Compound & Symmetry & System & Functional & Remark & Result & experiment \\
\hline
double perovskite Ba2YBiO6 & Fm-3m, No. 225 & - & r2SCAN+rVV10 & the crystal is unstable & decomposition energy per O2 released 4.18 eV per molecule & - \\
LuAuTe2 & P3m1, No. 156 & - & r²SCAN & - & average volume per atom 30.1 Å^3/atom & - \\
GdAu3 & Fm-3m, No. 225 & - & PBE & - & calculated band gap E_g 0.00 eV & - \\
NaCa2Fe2O5 & P-1, No. 2 & - & r2SCAN+U & - & formation energy per atom -2.28 eV atom⁻¹ & - \\
TiMoSn4 & I4/mcm, No. 140 & - & r²SCAN & - & formation energy per atom -0.10 eV atom⁻¹ & - \\
hollandite KTi4O8 & - & - & r²SCAN & - & calculated density 3.91 g/cm3; E_compound − E_competing phases 3 meV atom⁻¹; E_coh 6.45 eV atom⁻¹; density of states at the Fermi level 0.33 per eV per atom & - \\
KAuCl3 & C2/m, No. 12 & - & an optimally tuned hybrid with spin-orbit coupling & - & calculated band gap E_g 1.80 eV & - \\
MgPdF6 & R-3, No. 148 & - & r²SCAN & - & total magnetic moment per atom 0.00 Bohr magnetons per atom & - \\
ScVN2 & P6_3/mmc, No. 194 & - & r²SCAN & - & calculated density 5.31 g/cm3; E_compound − E_competing phases 70 meV atom⁻¹; E_coh 6.27 eV atom⁻¹ & - \\
KTiF5 & Imm2, No. 44 & - & r²SCAN & - & average volume per atom 17.9 Å^3/atom & - \\
AuInS2 & R-3m, No. 166 & - & r2SCAN+rVV10 & - & total magnetic moment per atom 0.00 Bohr magnetons per atom & - \\
KLaCu2As2 & C2/m, No. 12 & - & r²SCAN & - & calculated density 5.60 g/cm3; E_compound − E_competing phases 27 meV atom⁻¹; E_coh 3.84 eV atom⁻¹ & - \\
Na2CdGeO4 & I-4, No. 82 & - & r²SCAN & - & calculated direct band gap 2.91 eV & - \\
AgFeCl6 & P2/m, No. 10 & - & r2SCAN+rVV10 & - & calculated density 3.31 g/cm3; E_compound − E_competing phases 51 meV atom⁻¹; E_coh 2.76 eV atom⁻¹ & - \\
KLuCdF6 & P-3, No. 147 & - & r²SCAN & - & formation energy per atom -3.45 eV atom⁻¹ & - \\
sperrylite (platinum diarsenide) & - & no spin & PBE & - & formation energy per atom -0.52 eV atom⁻¹ & PtAs2 (Pa-3): formation enthalpy -175.7 kJ/mol (powder, 298 K, torsion effusion decomposition pressures) \\
CsTaSe5 & Cmc2_1, No. 36 & - & r2SCAN+rVV10 & - & average volume per atom 38.4 Å^3/atom & - \\
MgRu4Sn3 & R-3m, No. 166 & - & r²SCAN & - & formation energy per atom -0.17 eV atom⁻¹ & - \\
CrTeO3 & Pnma, No. 62 & - & r2SCAN+U & - & largest atom-resolved magnetic moment 3.04 μB; μ_0M_s 0.00 T; E(lowest non-FM order) − E(FM) -10 meV per magnetic atom & - \\
PaIr3 & Pm-3m, No. 221 & - & r²SCAN & - & average volume per atom 16.8 Å^3/atom & volume 16.57 Å³/atom (diffraction) \\
LiAgBa2Br6 & C2/m & - & BEEF-vdW & - & total magnetic moment per atom 0.00 Bohr magnetons per atom & - \\
(NH4)2(Br3)Br & P222_1, No. 17 & - & G₀W₀@r2SCAN & - & calculated smallest vertical QP gap minus fundamental QP gap (G₀W₀ without e–h interaction) 0.00 eV & - \\
ErFeSi & P4/nmm, No. 129 & - & PBE & - & shear modulus 61 GPa; Young modulus 153 GPa & - \\
Li2Mn2OTe2 & I4/mmm, No. 139 & - & r²SCAN & - & calculated direct band gap 1.55 eV & - \\
Pd2TeO6 & P312, No. 149 & - & HSE06 & - & largest atom-resolved magnetic moment 1.40 μB; μ_0M_s 0.00 T; E(lowest non-FM order) − E(FM) -26 meV per magnetic atom & - \\
ThRe2C3 & Cmmm, No. 65 & - & r²SCAN & - & average volume per atom 14.2 Å^3/atom & - \\
K2NbClF6 & Fmm2, No. 42 & - & HSE06 & - & calculated direct band gap 5.00 eV & - \\
LiIr2O6 & C2/c, No. 15 & - & r²SCAN & - & calculated band gap E_g 0.00 eV & - \\
La3Al4B12 & P4/mmm, No. 123 & - & PBE & - & formation energy per atom -0.45 eV atom⁻¹ & - \\
rubidium ferrite & I-42d, No. 122 & - & r²SCAN & - & average volume per atom 16.8 Å^3/atom & RbFeO2 (Pbca): volume 16.86 Å³/atom (298 K, diffraction) \\
CaZn2N2 & P-3m1, No. 164 & - & DD-RSH-CAM with spin-orbit coupling & - & calculated band gap E_g 2.06 eV & band gap 1.9 eV (crystalline CaZn2N2, powder, 300 K, optical absorption) \\
NdMnReO6 & P2_1, No. 4 & - & r2SCAN+U & 4f moments left out & largest atom-resolved magnetic moment 4.08 μB; μ_0M_s 0.00 T; E(lowest non-FM order) − E(FM) -13 meV per magnetic atom & - \\